formula  symmetry  system  method  remark  result  experimental value
1T-TiSe2  P-3m1  -  r2SCAN+D3(BJ)  -  electronic density of states near the Fermi level (within about 0.4 eV) 0.298 states/eV per atom; frequency of the highest optical mode at Γ in the computed cell 306.3 cm⁻¹  -
monoclinic ordered Cd0.75Hg0.25F2  Pm  -  r2SCAN  -  conduction-band effective mass 0.36 m0  -
A15 Ta3Au  Pm-3n  -1% biaxial strain in the (001) plane  r2SCAN  without LO-TO splitting  maximum zone-center phonon frequency (no LO-TO splitting) 227 cm⁻¹  -
cubic BiInBa2O6  Fm-3m  -  B1WC  -  calculated energy gap 1.0 eV  -
trigonal AlGa5P4As2  P3m1  +2% uniaxial deformation along [11-20], cell otherwise fixed  PBEsol  -  energy relative to the unstrained structure 3.549 meV/atom; uniaxial tensile stress (negative in compression) 2.628 GPa  -
orthorhombic VAl3Fe6Si2  Cmmm  under uniaxial strain of -0.8% in the [001] direction  AM05  -  calculated energy gap 0.0 eV  -
orthorhombic PbCa3Se4  Pmmm  -  MS-PBEl  -  ΔH_f -1.7 eV per atom  -
triclinic ordered Ag2SnSe1.5S0.5Te  P1  -  GW (G₀W₀@r2SCAN)  -  calculated energy gap 0.6 eV  -
tetragonal NiPdZrSi2  I-4m2  -  HSE06  -  wavenumber of the lowest-lying optical phonon at the Brillouin zone centre (negative if imaginary) 106.3 cm⁻¹  -
Sc2RuAgC  P4/mmm  -  vdW-DF2  -  bulk modulus B 114 GPa  -
tetragonal GeO2  -  applied [001]–[100] shear of +5.4%  LDA  -  average high-frequency dielectric constant 4.330; static refractive index n(0) averaged over directions 2.081  unstrained GeO2 (P42/mnm): electronic permittivity = 4.1 (in the basal plane); unstrained GeO2 (tetragonal, rutile, P42/mnm): refractive index = 2.05
antifluorite Li2Te  Fm-3m  -1.5% biaxial strain in the (001) plane  SevenNet-0 (machine-learned potential)  -  volume per atom 22 A^3/atom  unstrained Li2Te (Fm-3m): volume = 22.93 Å³/atom (diffraction)
trigonal Si3Ge2Sn  P3m1  -  PBEsol  -  bulk modulus B 71 GPa  -
Ga2AlP2Sb  I-4m2  at 1.5 GPa  r2SCAN  -  volume per atom 22 A^3/atom  -
monoclinic ordered CdGeAs0.5P1.5  C2  under uniaxial strain of -1% in the [100] direction  SG4  -  energy relative to the unstrained structure 0.533 meV/atom; uniaxial tensile stress (negative in compression) -0.711 GPa  -
tetragonal ZnAg2SiO4  I-42m  -  r2SCAN+D3(BJ)-ATM  without LO-TO splitting  maximum zone-center phonon frequency (no LO-TO splitting) 884 cm⁻¹  -
GeSb2S4  R-3m  -1% biaxial strain in the (0001) plane  r2SCAN+rVV10  without LO-TO splitting  maximum zone-center phonon frequency (no LO-TO splitting) 301 cm⁻¹  -
orthorhombic AlPd2  Cmc21  in the Au2Al lattice  PET-MAD-S 1.6 (machine-learned potential)  -  wavenumber of the lowest-lying optical phonon at the Brillouin zone centre (negative if imaginary) 64.72 cm⁻¹  -
TiRhIr2Al8  P4/mmm  -  PET-OMat-S (machine-learned potential)  without LO-TO splitting  maximum zone-center phonon frequency (no LO-TO splitting) 403 cm⁻¹  -
trigonal ordered Ba0.5Ca0.5ZnGa  P-3m1  -  r2SCAN  -  e-ph resistivity at 300 K (I ∥ ab) 32.80 uOhm cm; phonon-limited electrical resistivity ρ_c at 300 K 42.31 uOhm cm; λ_e-ph 0.353; electron mean free path (EMFP) at 300 K 7.302 nm  -
trigonal ordered Hf0.5Ti0.5GeC2  P3m1  -  PBEsol  -  ΔH_f 0.2 eV per atom  -
CeFeGe3  I4mm  +2% uniaxial strain along [001]  CHGNet 0.3.0 (machine-learned potential)  -  wavenumber of the lowest-lying optical phonon at the Brillouin zone centre (negative if imaginary) 52.42 cm⁻¹  -
orthorhombic BiSbTe3  Pmn21  -  SevenNet-0+D3(BJ) (machine-learned potential)  without LO-TO splitting  maximum zone-center phonon frequency (no LO-TO splitting) 143 cm⁻¹  BiSbTe3 (alloy, R-3m): highest zone-centre phonon = 155.5 cm⁻¹ (Raman)
YTlGeBr6  P312  -  SevenNet-l3i5 (machine-learned potential)  -  arithmetic mean of the Voigt and Reuss shear moduli 4.58 GPa; VRH Young's modulus 12.21 GPa; single-crystal elastic constant C11 26.72 GPa; single-crystal elastic constant C12 15.72 GPa; single-crystal elastic constant C13 8.95 GPa; single-crystal elastic constant C33 9.83 GPa  -
ilmenite-type MnGeO3  R-3  -  PET-OMat-S (machine-learned potential)  without LO-TO splitting  maximum zone-center phonon frequency (no LO-TO splitting) 649 cm⁻¹  -
tetragonal AgZn2BaSi  I4mm  -  PET-OMAD-S (machine-learned potential)  -  wavenumber of the lowest-lying optical phonon at the Brillouin zone centre (negative if imaginary) 79.63 cm⁻¹  -
trigonal Al3TlP4  P3m1  -  LDA  -  harmonic mean of the directional hole effective masses 0.264 m0; arithmetic mean of the Voigt and Reuss shear moduli 41.11 GPa; VRH Young's modulus 105.3 GPa; single-crystal elastic constant C11 139.7 GPa; single-crystal elastic constant C12 55.50 GPa  -
HgZn3STe3  R3m  -  optB88-vdW  -  calculated energy gap 0.0 eV  -
tetragonal SnCuY2  P4/mmm  in the Y2AgSn lattice  r2SCAN  -  basal-plane resistivity scaling figure of merit (ρ_0λ) 14.26 10⁻¹⁶ Ω m²; c-axis resistivity–mean free path product 16.89 10⁻¹⁶ Ω m²  -
hexagonal HfScN2  P63/mmc  -  r2SCAN  -  lattice constant a 3.174 angstrom; cell parameter along the c axis 10.60 angstrom; ρ 9.027 g/cc; mean nearest-neighbour (NN) spacing 2.242 angstrom  -
monoclinic InYI4  C2/m  -  rVV10  -  ΔH_f -1.4 eV per atom  -
orthorhombic Mn2GeSe4  Cmmm  in the Mn2SnSe4 lattice  HSE06  doubtful  calculated minimum direct band gap 0.943 eV  -